First-principles data

Li4Fe3F12 (P1), transition: Curie by r2SCAN+U fit to orders -> MFA Curie temperature from a fit to different magnetic orderings 164 K
BaBe2As2 (I4/mcm) by HSE -> calculated minimum vertical gap between the valence and conduction bands 1.79 eV
Hg3S2 (C2/m, no. 12) by HSE -> calculated minimum vertical gap between the valence and conduction bands 2.33 eV
Hf3Se2S4 (C2/m, no. 12) by HSE -> calculated energy gap 1.55 eV
HfGePo2Te2 (Cm, no. 8) by vdW-DF-cx -> net spin moment 0.00 μB/atom
BaPbV2O6 (I4mm) by r2SCAN+U -> enthalpy of formation -2.46 eV per atom
FeSbO3 (C2/c, no. 15) by r²SCAN -> enthalpy of formation -1.50 eV per atom
As2S3 (P6_3cm, no. 185) by r2SCAN+rVV10 -> volume per atom 25.6 Å³/atom; vs experiment: As2S3 (P21/c): volume = 23.38 Å³/atom (diffraction)